Computed values

[r²SCAN] Lu₅Si₃N [P6₃/mcm, No. 193]: net magnetization = 0.00 μB/atom
[r²SCAN] ordered Pd₃Cd₀.₅Zn₁.₅ [P2₁/m, No. 11]: E_form = -0.51 eV atom⁻¹
[r²SCAN+rVV10] Cs₂Gd₆N₂Te₇ [C2/m, No. 12]: elongation of the equilibrium crystal shape = 1.39, flatness of the equilibrium crystal habit = 1.26, dominant facet family's share of the equilibrium crystal shape (ECS) area = 30 %, Wulff-averaged surface energy = 0.43 J/m², formation energy of a 5 nm nanoparticle = -1.604 eV atom⁻¹, sphericity (Wulff construction) = 0.87
[HSE06] barium tungsten nitride (Ba₃WN₄) [Pbca, No. 61]: calculated smallest direct band-gap energy Eg,dir = 2.93 eV
[r²SCAN] (321) intermetallic MnGa₄ surface [Im3̄m, No. 229]: surface energy γ = 1.15 J/m²
[r²SCAN] Ca₄RhZr₃V₈O₃₂ [I4̄2m, No. 121] (remark: the magnetic order is undecided): net magnetization = 0.10 μB/atom
[B3LYP] Si15CS32 [I-4]: E_form = -0.60 eV atom⁻¹
[r²SCAN] (101̄2) intermetallic ThHg₂ surface [P6₃/mmc, No. 194] (remark: on (10−12), with the saddle 0.26 eV below the gas): r2SCAN activation energy for NH₃ dissociation from the gas phase = 0.00 eV
[HSE06] cadmium aluminum bromide (CdAl₂Br₈) [Pc, No. 7]: calculated smallest direct band-gap energy Eg,dir = 4.41 eV
[r²SCAN] (111) intermetallic BaAu₄Sn₁₂ surface [Im3̄, No. 204]: surface energy γ = 0.73 J/m²
[r²SCAN+rVV10] CuPt-ordered In₀.₅Ga₀.₅P [R3m, No. 160]: E_form = -0.39 eV atom⁻¹
[r²SCAN] intermetallic Pr₄Cu₃Bi₈ [P4̄2m, No. 111], face: (0 0 1), rich: Bi: surface formation energy of the most stable termination of the (001) facet at the upper limit of the bismuth chemical potential = 0.51 J/m², work function of the most stable (001) termination in the Bi-rich limit = 4.97 eV
[r²SCAN] (0001) intermetallic Ni₅Al₆ surface [P3̄m1, No. 164], spin polarisation off: surface energy γ = 1.81 J/m²
[r²SCAN+rVV10] SrLaO2(O2) [Cm] (remark: the magnetic order is undecided): net magnetization = 0.17 μB/atom
[r²SCAN] (0001) C36 TaCo₂ surface [P6₃/mmc, No. 194]: E_ads(F) from r2SCAN = -2.075 eV
[r²SCAN+rVV10] ThBi [Pm-3m]: calculated density = 12.04 g/cc, decomposition energy ΔEd (compound minus competing phases) = 77 meV per atom, cohesive energy = 5.13 eV atom⁻¹, density of states at the Fermi energy = 0.55 per eV per atom
[r²SCAN] titanium gallium nitride (Ti₃Ga₂N) [P4₁32, No. 213], neutral N monovacancy: vacancy-induced change in total magnetic moment = 0.00 μB
[r²SCAN+U] (110) inverse spinel NiFe₂O₄ surface [Imma, No. 74] (remark: with the H2O split): adsorption energy for H₂O bound to a cationic metal or metalloid centre = -1.31 eV, adsorption energy difference (CO minus H₂O) at a metal or metalloid cation site = 0.73 eV
[the study of doping limits (r²SCAN, against HSE06's band edges)] bismuth gallium oxide (BiGaO₃) [R3c, No. 161]: n-type Fermi-level limit below EC = 1.45 eV, p-type doping limit above the VBM = 1.02 eV
[r²SCAN] Ni5Pt [Cmmm], (131) surface: surface energy γ = 1.94 J/m²
[r²SCAN] AlAsO4 [Pbcn]: K0 = 251 GPa; vs expt.: AlAsO4 (low-quartz type, P3121): bulk modulus = 36 GPa (single crystal, single-crystal X-ray diffraction in diamond-anvil cell)
[r²SCAN] yttrium cobalt boride (Y₂Co₅B₄) [Fmmm, No. 69], (010) facet: E_ads(O) from r2SCAN = -2.90 eV
[r²SCAN] Pt2Si [I4/mmm] (remark: −1.52 eV on another face): E_ads of OH (r2SCAN) = -0.45 eV
[r²SCAN+rVV10] intermetallic YCoSn [Pnma, No. 62]: maximum magnetic moment on an individual atom = 1.61 μB, volume magnetization μ0M = 0.00 T, absolute spin polarisation at the Fermi level = 0.00 %, FM stabilisation energy against the most favourable competing order = -59 meV per magnetic atom
[r²SCAN+rVV10] CaCo₂AsN [Cmcm, No. 63]: lowest E_f (antisite pair) = 3.29 eV
[r²SCAN] (110) Al₂SiTe surface [I4̄2d, No. 122]: valence band maximum below the vacuum level = 5.14 eV
[the study of doping limits (r²SCAN, against HSE06's band edges)] Ga₂GeTe [I4̄2d, No. 122]: n-type Fermi-level limit below EC = 0.28 eV, p-type doping limit above the VBM = -0.15 eV, lower of the n-type and p-type doping limits = -0.15 eV
[rev-vdW-DF2] Zr₇GeMo₁₆O₆₄ [C2/m, No. 12]: volume = 15.9 Å^3/atom
[HSE06] cerium ruthenium phosphide (CeRu₄P₁₂) [Im3̄, No. 204]: calculated smallest direct band-gap energy Eg,dir = 0.37 eV; vs expt.: band gap = 0.09 eV (filled skutterudite, resistivity)
[r²SCAN+rVV10] ordered AgAlTe₁.₅S₀.₅ [C2, No. 5]: shear modulus G = 17 GPa, elastic modulus (E) = 46 GPa
[HSEsol] bismuth oxide (BiO₂) [C2/c, No. 15]: E_form = -0.98 eV atom⁻¹
[r²SCAN+U] bismuth copper iron oxide (Bi₂CuFeO₆) [R3, No. 146]: net magnetization = 0.30 μB/atom